DFT results

[PBE+D3(BJ)] 1T-TiSe2 (P-3m1): mean atomic volume = 20.5 Å^3/atom; vs measured: volume = 21.80 Å³/atom (diffraction)